Mn2SrBa2O8 in R-3m, no. 166, (0001) in-plane biaxial strain of -0.75%
functional: PBEsol
remark: without LO-TO splitting
ω_max(Γ): 859 cm-1

Ba2SCl2 in P-3m1, no. 164
functional: rVV10
remark: without LO-TO splitting
ω_max(Γ): 190 cm-1

AgSrSCl in P4/nmm, no. 129
functional: r2SCAN
remark: without LO-TO splitting
ω_max(Γ): 272 cm-1

Ga2ZnAuLa in I-4m2, no. 119
functional: HSE06
remark: without LO-TO splitting
ω_max(Γ): 224 cm-1

ErTlSe2 in R-3m
functional: SevenNet-l3i5 (machine-learned potential)
remark: without LO-TO splitting
ω_max(Γ): 153 cm-1

HfBaP2 in R-3m, no. 166
functional: PBEsol
remark: without LO-TO splitting
ω_max(Γ): 317 cm-1

Al4SiGe3P4 in Cm, -1% biaxial strain in the (001) plane
functional: PBEsol
remark: without LO-TO splitting
ω_max(Γ): 443 cm-1

Co2ZrLaSi2 in P-3m1, no. 164
functional: PBEsol
remark: without LO-TO splitting
ω_max(Γ): 325 cm-1

Li5H4F in R-3m, no. 166
functional: PBEsol
remark: without LO-TO splitting
ω_max(Γ): 1107 cm-1

NiRu2 in I4/mmm, no. 139
functional: PBEsol
remark: without LO-TO splitting
ω_max(Γ): 256 cm-1

ordered Cd0.75Zn0.25S0.5Te0.5 in P3m1, no. 156, at p = 4.5 GPa
functional: r2SCAN
remark: without LO-TO splitting
ω_max(Γ): 332 cm-1

ZnHg2MgCd2S6 in Cm, no. 8, (001) in-plane biaxial strain of -2%
functional: r2SCAN
remark: without LO-TO splitting
ω_max(Γ): 369 cm-1

AlBi3Te6 in R3m, no. 160
functional: GFN1-xTB (tight binding)
remark: without LO-TO splitting
ω_max(Γ): 286 cm-1

Ag2KSbSe4 in I-42m, no. 121, (100) in-plane biaxial strain of -0.5%
functional: r2SCAN
remark: without LO-TO splitting
ω_max(Γ): 249 cm-1

SnNaKF6 in P312, no. 149, cell parameters taken from KNaTiF6
functional: r2SCAN
remark: without LO-TO splitting
ω_max(Γ): 571 cm-1

Pb3Ca2BaS6 in C2/m, no. 12
functional: PBEsol
remark: without LO-TO splitting
ω_max(Γ): 251 cm-1

YSi2 in P6/mmm, +3.6% shear strain between [0001] and [1-100]
functional: PBEsol
remark: without LO-TO splitting
ω_max(Γ): 418 cm-1

MoZrSi in Pnma, no. 62
functional: PBEsol
remark: without LO-TO splitting
ω_max(Γ): 406 cm-1

ZnAuYLa in F-43m, no. 216
functional: PBEsol
remark: without LO-TO splitting
ω_max(Γ): 131 cm-1

CuSrSi in P6_3/mmc, no. 194
functional: PBEsol
remark: without LO-TO splitting
ω_max(Γ): 313 cm-1

rhombohedral Bi in R-3m, -1.6% biaxial strain in the (11-20) plane
functional: r2SCAN
remark: without LO-TO splitting
ω_max(Γ): 112 cm-1
expt.: unstrained Bi (rhombohedral, R-3m): highest zone-centre phonon = 90 cm⁻¹ (single crystal, 300 K, Raman scattering)

HfCa6S8 in Fm-3m, no. 225
functional: PET-OMat-S (machine-learned potential)
remark: without LO-TO splitting
ω_max(Γ): 302 cm-1

NbBiO4 in Cm, no. 8
functional: PBEsol
remark: without LO-TO splitting
ω_max(Γ): 732 cm-1
expt.: NbBiO4 (Pnna): highest zone-centre phonon = 894 cm⁻¹ (powder, Raman scattering at room temperature)

ordered Hg0.25Cd0.75Se0.75Te0.25 in P3m1, no. 156, cell parameters taken from HgZn3Se3Te
functional: PET-OMat-S (machine-learned potential)
remark: without LO-TO splitting
ω_max(Γ): 227 cm-1